orthorhombic BiO4Se2Y3 (Amm2) by DFT-LDA => theoretical bandgap energy 1.6 eV
orthorhombic Co6FeGa5(010) slab (Cmmm), 18.1 Å film by r²SCAN (remark: doubtful) => WF 4.7 eV
triclinic CoIr3La18Ni2 (P-1) by GGA-PBEsol => V/N 33 Å3/atom
monoclinic CuNaPRb (P21/m) by MACE-MPA-0 (machine-learned potential) => V/N 27 Å3/atom
monoclinic CoHfNbSi2 (C2/m), Zn-on-Si substitution (next to 3 Co, 4 Hf, 1 Nb and 1 Si), 1 in 12 by PET-MAD-S 1.6 (machine-learned potential) => energy of substitution 1.7 eV
orthorhombic GaS(010) slab (Pnnm), 9.3 Å film by mTASK => WF 4.7 eV [observed: GaS (P63/mmc): work function 5.8 eV (ultraviolet photoemission in ultrahigh vacuum)]
Ta3Mo (P21/m), (100) surface, 10.6 Å film by GGA-PBEsol => theoretical bandgap energy 0.0 eV
hexagonal Al3CoNi2Zr3 (P-62m) by r²SCAN => formation energy from the elements -0.6 eV atom⁻¹
orthorhombic Mg5PtRh2 (Pbam), neutral Rh antisite on the Pt site, 32-atom cell, from the pure elements by PET-MAD-S 1.6 (machine-learned potential) => defect formation enthalpy ΔHf 0.9 eV
Ca2Zn3Ge (Pmc21), (110) surface, 3.8 Å film by PET-OMAD-S (machine-learned potential) => surface formation energy 1.1 J/m2
orthorhombic O4VY (Cmcm) by rMGGAC => theoretical maximum gap around the Fermi energy 4.049 eV, theoretical highest occupied to lowest unoccupied eigenvalue gap 4.049 eV [observed: O4VY (I41/amd): band gap 3.8 eV]
orthorhombic Co2Hf5Pt (Fmmm), Ag-on-Pt substitution, 1 in 4 by BEEF-vdW (remark: doubtful: it includes the strain energy of another functional's geometry) => energy of substitution 2.3 eV